First-principles data

Within DFT-PBEsol, a 2D form of aluminum thiophosphate (AlPS₄) is found to have a calculated direct band gap of 2.141 eV. CdInAlO4 [Imma] was studied in DFT-PBE, where its first-shell O bond distance (max.) equals 2.217 Å. Within DFT-PBEsol, Nb3Mo3C4 [P4mm] (-1.6% biaxial strain in the (001) plane) is found to have a V/N of 11.8 Å^3/atom. MgBaPCl [P4/nmm] (using the BaMgAsCl cell parameters) was studied in RPBE, where its DOS within ~0.2 eV of E_F equals 0.091 states/eV per atom. Within PET-MAD-S 1.6 (machine-learned potential), TaMoAs₃ [C2/m] (uniaxial strain ∥ [100]: +1%) is found to have a V/N of 18.6 Å^3/atom. Within PET-OMat-S (machine-learned potential), RuLiP [P6̄2m] is found to have an E_f of -0.62 eV atom⁻¹. ReZrS₃Te [P3m1] was studied in PBE+D3(BJ), where its DOS within ~0.2 eV of E_F equals 0.883 states/eV per atom. Within DFT (LDA), tetragonal TlInSe2 [I4/mcm] is found to have a V/N of 26.0 Å^3/atom. Experiment gives it a volume of 27.77 Å³/atom (diffraction). Within MACE-MPA-0 (machine-learned potential), ordered W₀.₂Mo₀.₈ [Fmmm] ((001) biaxial strain, ε = -1%) is found to have a V/N of 15.6 Å^3/atom. Within optB88-vdW, ordered Hf₀.₅Ti₀.₅S₂ [P3̄m1] ((0001) biaxial strain, ε = +2%) is found to have a strain-induced change in total energy of 8.236 meV atom⁻¹ and a mean biaxial stress (tension positive) of 3.090 GPa. Within DFT (LDA), B₄N₃P [P6̄m2] is found to have a calculated band gap of 0.36 eV. ordered Zr₀.₁₂₅Ti₀.₈₇₅N [C2/m] was studied in GFN1-xTB (tight binding), where its Voigt–Reuss–Hill shear modulus equals 112.0 GPa and its E_Hill equals 289.1 GPa.